Calculated properties

r²SCAN gives half-Heusler LiZnAs [F-43m] a hydrogenic donor binding energy of 5.0 meV, an a_B* of a hydrogen-like donor of 91.3 Å and an effective static dielectric constant seen by a point charge of 15.9.
r²SCAN gives La2TeO6 [P21] a computed bandgap of 3.87 eV. Measurements on La2TeO6 (P212121) find an optical gap of 4.3 eV (roughly, at an unstated temperature, from a diffuse-reflectance Tauc plot, on a powder).
vdW-DF-cx predicts that the (0001) surface of ScTe2 [P-3m1] has a work function Φ of 5.69 eV.
r²SCAN gives Nb3Pd7Te2 [Immm] a formation energy from the elements of -0.40 eV/atom.
r²SCAN gives Au2Zn [P-3m1] a volume per atom of 16.5 Å³ per atom.
r²SCAN gives orthorhombic calcium metatantalate a high-frequency dielectric constant ε_∞ of 4.55, a min ω_opt(Γ) of 49 cm-1 and a max. Gamma-point phonon frequency (incl. LO/TO splitting) of 906 cm-1.
an independent-particle absorption spectrum (r²SCAN, shifted to HSE06's gap) gives LiSiB6 [#64] (gap: HSE06, wavelength: 589, thickness: 500) a computed offset of the absorption edge above E_g of 0.54 eV, a RI at 589 nm of 2.95 and a 589 nm birefringence of 0.056.
r²SCAN gives Sr10As2Se7 [#58] a formation energy from the elements of -2.08 eV/atom.
DD-r²SCANH with spin-orbit coupling gives 3R-silver aluminate a computed bandgap of 3.33 eV. When AgAlO2 (R-3m) is measured, the band gap is 3.2 eV (3-layer polytype, powder, diffuse reflectance).
r²SCAN gives a neutral N monovacancy (VN) in Lu8Zr7N6 [#166] (N-rich) an energy of formation of 4.76 eV.
r²SCAN predicts that Pb2Sn5O14 [#136] has a mass per unit volume of 7.69 g/cm³, a ΔE vs. competing phases of 10 meV atom⁻¹ and a cohesion energy of 4.50 eV/atom.
HSE predicts that La3ThO6I [C2/m] has a computed bandgap of 4.27 eV.
r²SCAN+rVV10 gives SbAs3Se6 [#11] a total magnetic moment per atom of 0.00 μ_B/atom.
r²SCAN predicts that the (121) surface plane of ScAlGeO5 [#55] has an E_surf of 1.31 J m-2.
r²SCAN+rVV10 predicts that NaAgSc2O4 [#164] (remark: or more) has a m_h* along the heaviest direction of 50 mₑ.
r²SCAN predicts that Hf4Si5Se [#63] has a ⟨γ⟩_Wulff of 0.57 J m-2, a Wulff area fraction of the main facet family of 76 %, a Wulff shape flatness of 6.14, a degree of elongation of the equilibrium particle shape of 1.04, an equilibrium morphology sphericity of 0.56 and a 5 nm particle formation energy of -0.700 eV/atom.